DFT results

Compound; Space group; System; Method; Volume [Å³/atom]; lab value
ScAg8La7O16; P-1; -; r²SCANh; 18.6; -
In15TcSe16S8; P1; -; r²SCAN+rVV10; 32.4; -
chromous orthosilicate (Cr2SiO4); Fddd; -; r²SCAN; 10.9; volume 10.89 Å³/atom (diffraction)
NZP (sodium dizirconium tris(phosphate)); -; -; r²SCAN; 14.3; volume 14.15 Å³/atom (diffraction)
Zn3PtSr2; Cm; -; r²SCAN; 23.7; -
beta-Si3N4; P63/m; -; HSE06; 10.4; volume 10.39 Å³/atom (200 K, diffraction)
Ca2TiO4; I4/mmm; -; r²SCAN; 12.4; -
AlZn2Ti2; P4/m; -; r²SCAN; 15.3; -
Al5Ca3NaSiO13; P1; -; r²SCAN; 14.6; -
ZrSeS2; P21/m; -; optB86b-vdW; 22.1; -
ScZr2N2; Immm; -; r²SCAN; 14.5; -
full-Heusler ZrCo2Si; -; -; r²SCAN; 13.2; -
Ba6GeO8; Fm-3m; -; r²SCAN; 20.2; -
Li3V6O16; Pm; -; r²SCAN; 10.9; -
Sn7Ti8MgF48; Fm-3m; -; PBE0; 18.8; -
Al7Cr; Fm-3m; -; r²SCAN; 15.6; -
CoSc2Si2; C2/m; -; PBEsol; 15.7; -
AgSr2Ba; Pnma; -; r²SCAN; 45.5; -
SnRh3; P63/mmc; -; r²SCAN; 15.1; -
Ca8Mg8SiO32As7F8; C2; -; r²SCANh; 12.0; -
Ni2ScSi2; I4/mmm; -; r²SCAN; 13.7; -
Cu3LaCa; Cmcm; -; r²SCAN; 21.9; -
InMgCuTe3; Cm; -; HSE06; 31.6; -
TlSe-type In0.5Ga0.5Te; -; without spin polarization; r²SCAN; 31.1; -
Mo4W3Nb2; I4/mmm; -; r²SCAN; 16.2; -
double perovskite UNiSr2O6; -; -; r²SCAN+U; 13.6; -
sulvanite-type copper vanadium telluride; -; -; r²SCAN+rVV10; 25.1; -
W12TaSc7O48; P1; -; r²SCAN; 18.4; -
CoLaB; P4/nmm; -; r²SCAN; 18.1; -
V3C; P6322; -; r²SCAN; 11.7; -
Zn2Pd3Er; P63/mmc; -; r²SCAN; 16.6; -
Mo8NiCa7O32; P1; -; r²SCANh; 12.7; -